Simulation summary

Co2TiRuSi8 (Pmm2, #25) | MACE-MPA-0 (machine-learned potential) | bulk modulus K 153 GPa
GeSi9 (R3m, #160) | LDA | calculated smallest direct gap 1.366 eV
GaLu3O6 (R3, #146) | PBEsol | mean atomic volume 12.5 A^3/atom
LiCuMn2O4 (P-1, #2), biaxially strained by -1.2% in the (001) plane | PBE | maximum distance from Cu to its first-shell neighbors 1.820 angstrom | strain perpendicular to the (001) plane 0.455 %
Ba3Mn2O8 (R-3m), +1.5% uniaxial strain along [0001], other dimensions held | PBEsol (remark: doubtful) | m_h* (harmonic average over directions) 4.724 m_e
In3GaTe4, 2D slab, in the In3GaSe4 lattice | PBEsol (remark: doubtful) | IP 4.61 eV
B1 yttrium monosulfide | PBEsol | mean atomic volume 20.3 A^3/atom; vs measured: volume = 20.65 Å³/atom (diffraction)
Ge4SSe2Te (Pm, #6) | r2SCAN+rVV10 | m_h* (harmonic average over directions) 0.883 m_e
NiAuSn8 (C222), -1% biaxial strain in the (001) plane | optB88-vdW | calculated bandgap 0.00 eV
germanium selenide (GeSe), 2D slab | HSE06@PBE | IP 4.40 eV
Ba2PbP2 (P-4m2, #115) | HSE06 | calculated bandgap 0.17 eV
Ni4GeSi3 (Pm, #6), in the Pt4GeSi3 lattice | LDA | density of states within about 0.2 eV of the Fermi energy 0.362 states/eV per atom
NbRh3 (Pm-3m), on the lattice of HfRh3 | PBEsol | density of states within about 0.2 eV of the Fermi energy 0.584 states/eV per atom | avg. Fermi velocity v_F 5.067 10⁵ m/s | directionally averaged bare plasma frequency 5.564 eV | direction-averaged resistivity scaling figure of merit (ρ_0λ) 9.449 10⁻¹⁶ Ω m²
Ti2FeAlO6 (Pmm2, #25) | vdW-DF-C09 | density of states within about 0.2 eV of the Fermi energy 0.567 states/eV per atom | near-E_F spin polarization 11.99 %
triclinic CaGe2O5, +3% [010] uniaxial strain, lateral dimensions fixed | rigid-ion Morse (force field) (remark: doubtful) | strain energy E_s 7.955 meV/atom | uniaxial stress σ (positive in tension) 6.831 GPa
silicon (Si), 2D slab | HSEsol | calculated bandgap 0.00 eV
TiGe (F-43m, #216) | rev-vdW-DF2 (remark: without LO-TO splitting) | highest Γ-point phonon frequency 247 1/cm
TaW3S8 (Pmm2, #25), (010)-plane biaxial strain: +2%, cell clamped out of plane | r2SCAN+D3(BJ) | average nearest-neighbor distance 2.427 angstrom | shortest W–X distance (X in the first shell) 2.418 angstrom | maximum distance from W to its first-shell neighbors 2.430 angstrom
SnSiO4 (P2_1, #4), pressurized to 4.5 GPa | PBE | calculated bandgap 2.40 eV
SrCaZrTiO6 (I-4, #82), -2% [100] uniaxial strain | LDA | calculated bandgap 2.86 eV
LiAg2Ge (Fm-3m, #225) | PET-MAD-S 1.6 (machine-learned potential) (remark: without LO-TO splitting) | highest Γ-point phonon frequency 308 1/cm
titanium orthosilicate (TiSiO4) (Pnc2, #30), biaxially strained by -2% in the (001) plane | SevenNet-l3i5 (machine-learned potential) | strain energy E_s 11.03 meV/atom | average in-plane normal stress (+ tensile, − compressive) -9.756 GPa
W2Mo3 (Fmmm) | LDA | density of states within about 0.2 eV of the Fermi energy 0.559 states/eV per atom
Ga3As2Bi (I-4m2) | PET-OMAD-S+D3(BJ) (machine-learned potential) | bulk modulus K 57 GPa